DFT results

W2MoAl in P42/mmc by LDA+SOC -> volume per atom 14.8 Å³ per atom
Li2TaNbO6 in R3 by DFT (PBEsol) -> crystal density 6.062 g/cm³, average nearest-neighbor distance ⟨d_NN⟩ 1.931 angstrom, a-axis length 5.138 angstrom, unit cell dimension c 13.79 angstrom, average distance from Nb to its 6 nearest neighbors 1.992 angstrom, average distance from Ta to its 6 nearest neighbors 1.994 angstrom
Pd2Zn3 in R-3m by PET-MAD-S 1.6 (machine-learned potential) (remark: without LO-TO splitting) -> highest-frequency Γ mode without LO–TO splitting 202 cm⁻¹
MnCo in Pm-3m, +1.2% biaxial strain in the (110) plane by DFT (PBEsol) -> volume per atom 11.3 Å³ per atom
InAl3P3As in Amm2 by r2SCAN meta-GGA -> largest As–ligand distance in the first coordination shell 2.552 angstrom
Ba3Lu4O9 in R3, +2.4% biaxial strain in the (10-10) plane, other dimensions held by r2SCAN meta-GGA -> lowest zone-centre optic mode frequency (negative when imaginary) 31.82 cm⁻¹, orientationally averaged electronic relative permittivity ε_r,∞ 3.953, directionally averaged long-wavelength refractive index 1.988
ordered FeAl0.5Ga0.5Ge in P4mm by HISS -> calculated band gap 0.00 eV
SrMg2Sn2 in I4/mmm by HSE06 hybrid DFT (remark: without LO-TO splitting) -> highest-frequency Γ mode without LO–TO splitting 286 cm⁻¹
La3In2 in Immm, -2.4% biaxial strain in the (010) plane by PET-OMAD-S (machine-learned potential) -> strain energy 7.738 meV per atom, average in-plane stress (tensile positive) -1.720 GPa
scandium niobate in Cmc21 by AM05 -> calculated minimum vertical band gap 2.729 eV [observed: ScNbO4 (monoclinic wolframite-type, P2/c): band gap 4.8 eV (powder, UV-vis diffuse reflectance)]
ordered LaP0.5As0.5 in R-3m by rMS-RPBEl -> DOS within ~0.2 eV of E_F 0.061 states/eV per atom
calcium diantimonide in Cmcm by PET-OMAD-S (machine-learned potential) -> lowest zone-centre optic mode frequency (negative when imaginary) -27.46 cm⁻¹
TiVTaC3 in Imm2 by r2SCAN meta-GGA -> calculated band gap 0.00 eV
VMoC2 in R3m by HSE06 hybrid DFT -> DOS within ~0.2 eV of E_F 0.372 states/eV per atom, ⟨v_F⟩ 4.677 10⁵ m/s, shear modulus (VRH average) 230.4 GPa, E_Hill 570.6 GPa, elastic constant C11 656.8 GPa, elastic constant C12 169.6 GPa
Au4Ga3 in I4/mmm by HSE06 hybrid DFT -> DOS within ~0.2 eV of E_F 0.211 states/eV per atom
hafnium tungstate in P-3m1, +0.8% biaxial strain in the (0001) plane by r2SCAN+D3(BJ) -> calculated band gap 4.26 eV
CaPd2 in Imma by PET-OMat-S (machine-learned potential) (remark: without LO-TO splitting) -> highest-frequency Γ mode without LO–TO splitting 203 cm⁻¹
Sr2AuAs in Fm-3m by SOGGA -> calculated band gap 0.35 eV
TiCu2Al in Fm-3m, -1% biaxial strain in the (110) plane by EAM (force field) -> volume per atom 14.3 Å³ per atom [observed: unstrained TiCu2Al (Fm-3m): volume 13.66 Å³/atom (diffraction)]
TaCoRh in C2/m by r2SCAN meta-GGA -> E_form -0.30 eV per atom
ordered Ge0.4Sn0.6 in R3m by LC-ωPBE -> calculated band gap 4.02 eV
Ba2SrAs2 in P-3m1, +1.5% biaxial strain in the (0001) plane, other dimensions held by M06 -> calculated minimum vertical band gap 1.625 eV
Ag2ZnGeTe4 in I-4, +3.6% shear strain between [100] and [001] by r2SCAN meta-GGA -> lowest zone-centre optic mode frequency (negative when imaginary) 27.42 cm⁻¹
Ca4AsSbO in I4mm, +1.6% biaxial strain in the (100) plane by r2SCAN meta-GGA (remark: without LO-TO splitting) -> highest-frequency Γ mode without LO–TO splitting 389 cm⁻¹
Ti4NiGaC2 in P-6m2 by r2SCAN meta-GGA -> crystal density 5.543 g/cm³, average nearest-neighbor distance ⟨d_NN⟩ 2.254 angstrom, a-axis length 3.041 angstrom, unit cell dimension c 12.87 angstrom, mean distance d_avg of the 3 nearest atoms from the Ti site 2.118 angstrom
CdAg in I41/amd by r2SCAN meta-GGA -> crystal density 9.770 g/cm³, average nearest-neighbor distance ⟨d_NN⟩ 2.949 angstrom, a-axis length 4.170 angstrom, unit cell dimension c 8.613 angstrom, mean distance d_avg of the 12 nearest atoms from the Cd site 2.981 angstrom
CaCdGe in P4/nmm by PET-MAD-S 1.6 (machine-learned potential) -> E_form -0.52 eV per atom
TaPt in P4/mmm by r2SCAN meta-GGA -> volume per atom 16.1 Å³ per atom
MgHf3C in Pm-3m, on the lattice of MgTi3C by HISS+SOC -> calculated band gap 0.00 eV
B2 AuMg in Pm-3m, +2.25% biaxial strain in the (001) plane, other dimensions held by DFT (PBEsol) -> lowest zone-centre optic mode frequency (negative when imaginary) 183.0 cm⁻¹
ordered TlCd0.5Zn0.5F3 in P4/mmm by SevenNet-0 (machine-learned potential) (remark: without LO-TO splitting) -> highest-frequency Γ mode without LO–TO splitting 446 cm⁻¹
palladium monogermanide in P213, at 10 GPa by HSE06 hybrid DFT -> DOS within ~0.2 eV of E_F 0.239 states/eV per atom